Computed values

Hf-Ag-Sn-Bi compound Hf20Ag3Sn12Bi (P-31m, trigonal) / r2SCAN / cell volume per atom 21.2 Å^3/atom
Ca-Ag-Hg compound Ca2Ag2Hg (P4/mbm, tetragonal) / r²SCAN+rVV10 / cell volume per atom 24.4 Å^3/atom
AgCu4Hg8Ga3S16 (I-4) / r2SCAN / cell volume per atom 22.2 Å^3/atom
mercury cadmium sulfide HgCd4S5 (I-4, tetragonal) / r²SCAN+rVV10 / cell volume per atom 25.1 Å^3/atom
lanthanum bismuth titanium oxide La2Bi2Ti3O12 (Pc, monoclinic) / r2SCAN / cell volume per atom 12.8 Å^3/atom
Sm3SbO7 (Cmcm, orthorhombic) / r2SCAN / cell volume per atom 14.0 Å^3/atom
barium indium oxide Ba11In6O3 (I4/mcm, tetragonal) / r2SCAN / cell volume per atom 33.6 Å^3/atom
calcium chromium niobium oxide Ca2CrNbO6 (P21/c, monoclinic) / r²SCAN+U / cell volume per atom 11.5 Å^3/atom
Ag-Zn compound Ag13Zn2 (P-1, triclinic) / r2SCAN / cell volume per atom 17.2 Å^3/atom
fluorite-type MgF2 (Fm-3m, cubic) / r2SCAN / cell volume per atom 9.9 Å^3/atom; vs experiment: MgF2 (P42/mnm): volume = 10.87 Å³/atom (diffraction)
Si(CN2)2 (Pn-3m) / r2SCAN / cell volume per atom 20.9 Å^3/atom
Sr-Mg-Sn compound Sr3Mg7Sn4 (C2/m, monoclinic) / r²SCAN+rVV10 / cell volume per atom 27.1 Å^3/atom